DFT results

| formula | space group | case | functional | remark | result | measured |
|---|---|---|---|---|---|---|
| LuGe2TaO6 | Fm-3m | - | MACE-MPA-0 (machine-learned potential) | without LO-TO splitting | highest phonon wavenumber at q = 0 (without LO–TO splitting) 872 1/cm | - |
| HfGe2SiO8 | Cmmm | - | HSE06@PBE | - | calculated direct band gap 4.160 eV | - |
| GaAlO3 | No. 161 | - | RPBE | - | calculated direct band gap 4.128 eV | GaAlO3 (alloy, R-3c): band gap 6.45 eV (film, XPS energy-loss onset) |
| CoAlNi2 | No. 160 | - | DFT-PBEsol | - | net magnetization 0.5 μB/atom | - |
| MgCuPI | No. 123 | cell parameters taken from MgCuPBr | PBEsol+SOC | - | average DOS within approximately ±0.2 eV of the Fermi level 0.533 states/eV per atom | - |
| cubic SrTiO3 | No. 221 | +1.5% isotropic strain within the (001) plane | DFT-PBEsol | - | crystallographic density Dx 5.044 g cm⁻³; mean nearest-neighbour (NN) spacing 2.116 Å; shortest Ti nearest-neighbour distance 1.931 Å; d_max from Ti to its first coordination shell 1.977 Å; lattice strain Δd/d0 of the (001) planes -0.845 % | unstrained SrTiO3 (cubic, Pm-3m): density 5.1 g/cm³ (298 K) |
| GaB2AsSb2 | P3m1 | - | DFT-PBE | - | crystallographic density Dx 5.616 g cm⁻³; mean nearest-neighbour (NN) spacing 2.266 Å; cell length a 3.806 Å; unit cell dimension c 9.658 Å; average nearest-neighbor distance at the 4-coordinate B site 2.272 Å | - |
| rock-salt TiN | Fm-3m | -1.2% uniaxial strain along [111] | DFT-PBE | - | mean atomic volume 10 Å³ per atom | unstrained TiN (Fm-3m): volume 9.49 Å³/atom (diffraction) |
| MoTiCN | P4/mmm | - | DFT (LDA) | - | mean atomic volume 10 Å³ per atom | - |
| Nb5MoC3B3 | P3m1 | - | PET-MAD-S 1.6 (machine-learned potential) | - | Voigt–Reuss–Hill shear modulus 97.33 GPa; E_VRH 263.7 GPa; elastic stiffness constant C11 442.9 GPa; elastic stiffness constant C12 205.9 GPa; elastic stiffness constant C13 271.7 GPa; elastic stiffness constant C33 338.6 GPa | - |
| BaYMn2O5 | No. 123 | [001] axis strained uniaxially by +2.4% | RPBE | not the ground state | average DOS within approximately ±0.2 eV of the Fermi level 0.228 states/eV per atom; spin polarization ratio near the Fermi energy 28.84 %; largest atomic spin magnetic moment 3.620 Bohr magnetons | unstrained BaYMn2O5 (P4/nmm): ordered moment 2.91 μB (for Mn, powder neutron diffraction) |
| SbF5 | No. 194 | - | optB88-vdW | - | CBM effective mass 0.73 m₀ | - |
| Li3Cd | Fm-3m | - | PBE+D3(BJ) | - | lowest q = 0 optical phonon frequency ν_opt (minus sign if imaginary) 202.1 1/cm | - |
| Mo2SeTe3 | - | sheet, +1% uniaxial strain in its plane, at right angles to a shortest lattice vector | DFT-PBEsol | - | resulting in-plane strain in the transverse direction -0.196 % | - |
| γ-InSe | R3m | +3% uniaxial strain along [0001] | r2SCAN+D3(BJ)-ATM | - | calculated direct band gap 1.054 eV | unstrained InSe (rhombohedral, R3m): smallest direct gap 1.35 eV |
| TiTaSe4 | No. 65 | - | RPBE | - | average DOS within approximately ±0.2 eV of the Fermi level 0.519 states/eV per atom | - |